Computed values

Calculations on EuMgPd in Pnma with r²SCAN+rVV10 yield a volume of 23.0 Å3/atom. In the lab, it shows a volume of 23.96 Å³/atom (diffraction).
With r2SCAN, we obtain for Mn3Al2Ge in Cmmm a ρ$_{calc}$ of 5.81 g/cm3, a decomposition energy ΔE$_d$ (compound minus competing phases) of 20 meV/atom, a cohesive energy of the solid of 3.71 eV atom⁻¹ and a D(E$_F$) of 0.42 per eV per atom.
Calculations on Y$_2$HfCu$_4$Ge$_4$ in Imm2 with r2SCAN yield a volume of 16.7 Å3/atom.
With PBEsol, we obtain for YGe3 in Cmcm a shear modulus μ of 57 GPa and a Young's modulus of 139 GPa.
With DD-RSH-CAM with spin-orbit coupling, we obtain for Cd$_3$SiO$_5$ in P4/nmm a computed smallest vertical gap relative to the band gap E$_g$, both from DD-RSH-CAM of 0.00 eV.
With derived from HSE06, and from the study of doping limits (r²SCAN, against HSE06's band edges), we obtain for α-Zn$_2$V$_2$O$_7$ a width of the Fermi-level window between the doping limits of 2.61 eV.
Calculations on tetragonal Sr$_2$ZnMoO$_6$ with HSE06 with spin-orbit coupling where it matters, over all directions yield a m$_e$* of 1.82 m0.
With the study of a defect (r²SCAN, against HSE06's band edges), we obtain for Cr on Sc's site in YSc3O6 in Ia-3 an energy of formation of the defect with the Fermi energy at the gap centre, in the growth limit that favours it of 0.96 eV.
With r²SCAN+rVV10, we obtain for a Ni$_2$HfSb(20$\bar{2}$3) slab in P6$_3$/mmc (spin-paired calculation) a surface energy γ of 2.04 J m-2.
Calculations on Hf$_3$SnN in Cmcm with r2SCAN yield a computed E$_{gap}$ of 0.00 eV.
Calculations on ZnTi$_5$N$_6$ in C2/m with r²SCAN+rVV10 yield a volume of 9.5 Å3/atom.
Calculations on a Ti$_4$NbN$_4$(001) slab in I4/m with r2SCAN yield an E$_{ad}$ (intact H$_2$, r2SCAN) of -0.12 eV.
With PET-MAD corrected by r²SCAN, by classical dynamics at 300 K, we obtain for NbGeSb in P4/nmm (temperature: 1200) an α$_L$(300 K) from MD with a DFT-corrected MLIP of 10.0 ppm/°C.
With r2SCAN, we obtain for a Ca$_7$Mg$_4$NiO$_{12}$(10$\bar{1}$1) slab in P3m1 a surface energy γ of 0.75 J m-2.
With r2SCAN, we obtain for the (111) surface of Hf3Zn3C in Fd-3m an E$_{ad}$ (intact H$_2$O, r2SCAN) of -1.10 eV.
Calculations on tetragonal WSi$_2$ with PBEsol yield a net spin moment of 0.00 μ_B/atom.
Calculations on Cr$_2$VTe$_4$ in C2/m with r2SCAN yield an E$_{form}$ of -0.51 eV atom⁻¹.
With r²SCAN+rVV10, we obtain for BiSc$_3$S$_6$ in P2$_1$/m a compression modulus of 79 GPa.
With r²SCAN+rVV10, we obtain for a CsI$_2$(310) slab in I4/mmm a surface energy γ of 0.19 J m-2.
Calculations on the (110) surface of Cu3TaTe4 in P-43m with r2SCAN yield a surface energy γ of 0.53 J m-2.
Calculations on YCoW$_2$O$_8$ in Pc with r²SCAN+U yield a max. atomic moment of 2.57 Bohr magnetons and a magnetization of 0.24 T.
Calculations on a Fe$_3$Se$_4$(20$\bar{1}$) slab in C2/m with RPBE yield an energy of oxygen adsorption with the revised Perdew–Burke–Ernzerhof (RPBE) functional of 2.46 eV, an energy of carbon adsorption with the revised Perdew–Burke–Ernzerhof (RPBE) functional of 3.58 eV and a carbon adsorption energy minus oxygen adsorption energy calculated with the RPBE functional of 1.12 eV.
Calculations on EuNiSi3 in I4mm with r2SCAN yield a shear modulus μ of 68 GPa and a Young's modulus of 168 GPa.
Calculations on Ba$_3$Cd$_2$As$_4$ in C2/m with r2SCAN yield a ρ$_{calc}$ of 5.76 g/cm3, a decomposition energy ΔE$_d$ (compound minus competing phases) of -4 meV/atom, a cohesive energy of the solid of 3.24 eV atom⁻¹ and a D(E$_F$) of 0.08 per eV per atom.
With r2SCAN, we obtain for a FeRu(221) slab in Pm$\bar{3}$m a workfunction of 4.39 eV.
With DD-r²SCANH with spin-orbit coupling, we obtain for BaYF5 in C2/c a DD-r2SCANH minimum direct gap minus fundamental gap of 0.00 eV.
With r²SCAN+rVV10, we obtain for NaTbZnSe$_3$ in Cmcm a compression modulus of 33 GPa.
With r²SCAN+rVV10, we obtain for a Ba$_4$Pt(101) slab in P2/m a surface energy γ of 0.34 J m-2.
Calculations on CaPt3O6 in Cmmm with r2SCAN yield an ion-clamped dielectric constant (r²SCAN) of 10.99.
Calculations on hexagonal WC in P$\bar{6}$m2 with r2SCAN yield a ρ$_{calc}$ of 15.62 g/cm3, a decomposition energy ΔE$_d$ (compound minus competing phases) of -172 meV/atom, a cohesive energy of the solid of 7.97 eV atom⁻¹ and a D(E$_F$) of 0.14 per eV per atom. In experiments on it, the density is 15.7 g/cm³ (simple hexagonal) and the cohesive energy is 376 kcal/mol, or 8.15 eV per atom.
With HSE06, we obtain for MgZn$_2$O$_3$ in Imm2 a volume of 11.9 Å3/atom.
With r2SCAN, we obtain for HfIr7N16 in P1 a net spin moment of 0.00 μ_B/atom.